Computed values

Compound & Symmetry & Case & Method & Remark & Volume [Å³/atom] & experiment \\
\hline
monoclinic BiSeBr (bismuth selenobromide) & No. 11 & - & r²SCAN+D3(BJ) & - & 32 & - \\
tetragonal Cs2MgH4 & No. 139 & - & LDA & - & 18 & Cs2MgH4 (Pnma): volume = 23.59 Å³/atom (diffraction) \\
hexagonal Ta2Al & No. 189 & - & PBEsol & - & 17 & - \\
orthorhombic ScZnGaO4 & No. 74 & - & r2SCAN & - & 11 & - \\
tetragonal Ni5PdCu2 & No. 139 & - & HSE06 & doubtful & 12 & - \\
monoclinic CsRbLi2BrCl3 & No. 8 & - & PBEsol+D3(BJ) & - & 27 & - \\
Pb4C3Ge & I-42m & - & vdW-DF-cx & - & 22 & - \\
Hf4ZnSnC2 & P-6m2 & - & PBEsol & - & 16 & - \\
SnCl3Br & Pmn21 & - & HSE06+D3(BJ) & - & 32 & - \\
tetragonal RuPb2 & No. 140 & at 4.5 GPa & OFR2 & - & 21 & - \\
tetragonal SrZn2P2 & No. 139 & - & PBEsol & - & 19 & - \\
bismuth-I & - & ε_[1-100] = +3%, uniaxial & PBEsol & doubtful: it relaxed to a cell whose proportions differ from the given one's by over 8% & 34 & unstrained Bi (R-3m): volume = 35.39 Å³/atom (diffraction) \\
orthorhombic AsNbO4 & No. 36 & - & SevenNet-l3i5 (machine-learned potential) & - & 14 & - \\
trigonal Ni2CuAl3 & No. 164 & - & PET-OMat-S (machine-learned potential) & - & 12 & - \\
monoclinic W4Se3STe4 & No. 6 & - & r²SCAN+rVV10 & - & 23 & - \\
In2Ga2SbAs3 & R3m & - & PBEsol & - & 27 & - \\
monoclinic TiTaVC2 & No. 5 & - & PBEsol & doubtful: it relaxed to a cell whose proportions differ from the given one's by over 8% & 12 & - \\
trigonal WSi5C6 & No. 156 & - & r²SCAN+SOC & - & 11 & - \\
SrRhNi & Imma & - & PET-OMat-S (machine-learned potential) & - & 18 & - \\
orthorhombic InAl2GaP3As & No. 38 & - & r2SCAN & - & 22 & - \\
monoclinic NbNS & No. 14 & - & r2SCAN & - & 14 & - \\
monoclinic ZnHf2In3 & No. 10 & - & SevenNet-0 (machine-learned potential) & doubtful: it relaxed to a cell whose proportions differ from the given one's by over 8% & 21 & - \\
cubic Ba3BiO & No. 221 & - & rMS-RPBEl & - & 33 & - \\
InAuI2 & C2/m & +1% uniaxial strain along [100] & r2SCAN & - & 40 & - \\